First-principles data

rhombohedral PbGeAs$_2$ [R3m, rhombohedral] by LDA -> calculated band gap 0.00 eV
hexagonal RuSe$_2$ [P6$_3$/mmc, hexagonal] by PBE+D3(BJ) -> volume 19.5 Å³/atom; vs experiment: RuSe2 (Pa-3): volume 17.41 Å³/atom (diffraction)
monoclinic InGa$_5$N$_6$ [Cm, monoclinic], +2% uniaxial strain along [001] by LDA -> volume 11.9 Å³/atom
cubic CoPt [Pm$\bar{3}$m, cubic] by GGA-PBEsol (remark: doubtful: the cell is unstable against strain in DFT) -> elastic constant C11 128.3 GPa, elastic constant C12 298.4 GPa, elastic constant C44 144.2 GPa
Heusler LiPd$_2$Ga by GGA-PBEsol (remark: without LO-TO splitting) -> top optical phonon 418 cm-1
cubic KNbO$_3$ [Pm$\bar{3}$m, cubic] by GW (G0W0@PBE) -> calculated band gap 2.40 eV
rhombohedral Ti$_2$CN [R$\bar{3}$m, rhombohedral], +3% biaxial strain in the (0001) plane by WC -> density of states within about 0.2 eV of the Fermi level 0.341 states/eV per atom, mean Fermi velocity 5.677 10⁵ m/s
Sc3InN4 [Pm-3m], at 5 GPa by r²SCAN (remark: without LO-TO splitting) -> top optical phonon 564 cm-1
LiMg2Ge [Fm-3m] by MACE-MPA-0 (machine-learned potential) -> volume 18.5 Å³/atom
orthorhombic BiF$_3$ [Pnma, orthorhombic] by GGA-PBE -> lattice constant a 6.549 Å, lattice constant b 7.106 Å, lattice constant c 5.100 Å, density 7.443 g/cm³, mean distance to the nearest neighbour 2.323 Å, shortest distance from F to its first shell of neighbours 2.261 Å; vs experiment: a = 6.56, b = 7.017, c = 4.845 Å (powder XRD, on the paper's own axes); BiF3 (cubic D03 type, Fm-3m): density 8.73 g/cm³
Ag3CuIn8 [C222] by r²SCAN -> volume 21.7 Å³/atom
hexagonal ordered Ge$_{0.5}$Si$_{0.5}$O$_2$ [P6$_3$, hexagonal] by r²SCAN -> volume 16.5 Å³/atom
monoclinic YSc$_4$N$_5$ [C2/m, monoclinic] by optB88-vdW (remark: doubtful: the gap is so narrow that the bands may be crossed or inverted) -> calculated smallest direct gap 0.831 eV
trigonal RbAu$_3$Se$_2$ [P$\bar{3}$m1, trigonal], +2.4% biaxial strain in the (0001) plane by PET-OMat-S (machine-learned potential) -> volume 32.8 Å³/atom; vs experiment: unstrained RbAu3Se2 (P-3m1): volume 28.17 Å³/atom (diffraction)
GeSi7 [P-4m2] by LDA -> lowest optical phonon at the zone centre (negative if imaginary) 98.17 cm⁻¹
Fe3Pb [Fm-3m] by PET-OMat-S (machine-learned potential) -> lowest optical phonon at the zone centre (negative if imaginary) 137.0 cm⁻¹
orthorhombic Li$_2$Mg [Cmcm, orthorhombic], on the lattice of Li2In by r²SCAN -> density of states within about 0.2 eV of the Fermi level 0.428 states/eV per atom
orthorhombic V$_3$Mn$_3$Sn$_2$ [Amm2, orthorhombic], -0.8% biaxial strain in the (001) plane by LDA (remark: doubtful) -> density of states within about 0.2 eV of the Fermi level 0.930 states/eV per atom, spin polarisation near the Fermi level 19.86 %, largest spin moment on one atom 1.722 μB
monoclinic ordered Hf$_{0.25}$Zr$_{0.5}$Ti$_{0.25}$O$_2$ [Cm, monoclinic], -3.6% uniaxial strain along [100] by SevenNet-0 (machine-learned potential) -> energy relative to the unstrained cell 5.794 meV/atom, uniaxial stress, positive in tension -3.550 GPa
hexagonal ordered W$_{0.8}$Mo$_{0.2}$N [P$\bar{6}$m2, hexagonal] by GGA-PBEsol -> volume 10.1 Å³/atom
trigonal VMoCSi [P3m1, trigonal] by MACE-MPA-0 (machine-learned potential) -> elastic constant C44 75.14 GPa, Poisson's ratio (Hill average) 0.316, longitudinal speed of sound in a polycrystal 6.501 km/s, transverse speed of sound in a polycrystal 3.374 km/s, elastic Debye temperature 491.6 K
Zr$_2$PtSe$_6$, sheet by GGA-PBE -> ionization energy 5.53 eV
tetragonal Fe$_3$Ni$_4$Pt [I4/mmm, tetragonal] by r²SCAN -> density of states within about 0.2 eV of the Fermi level 0.559 states/eV per atom, spin polarisation near the Fermi level -47.70 %, largest spin moment on one atom 3.177 μB
KLiH2Te2 [Pm] by optB88-vdW -> calculated band gap 2.19 eV